DFT results

Crystal; Symmetry; Case; Method; G0W0-corrected r2SCAN minimum direct band gap [eV]; r2SCAN-based G0W0 direct–fundamental gap difference [eV]; measured
wolframite-type ScTaO4; -; -; G₀W₀@r2SCAN; 6.35; 0.00; -
Ba2AlTaO6; Fm-3m; start: r²SCAN; G₀W₀@r2SCAN; 5.71; 0.00; -
BP; P63mc; start: r²SCAN; G₀W₀@r2SCAN; 4.14; 1.92; BP (F-43m): smallest direct gap = 4.25 eV (film, photo- and electroreflectance)
wurtzite-derived ZnSiN2; -; start: r²SCAN; G₀W₀@r2SCAN; 5.59; 0.31; -
Al2SbAs; Pmn21; start: r²SCAN; G₀W₀@r2SCAN; 1.67; 0.00; -
KScSe2; R-3m; start: r²SCAN; G₀W₀@r2SCAN; 3.78; 0.75; -
Li15Mg3N7; P3m1; start: r²SCAN; G₀W₀@r2SCAN; 3.98; 0.79; -
MgGa2Te4; I-4; start: r²SCAN; G₀W₀@r2SCAN; 2.71; 0.09; -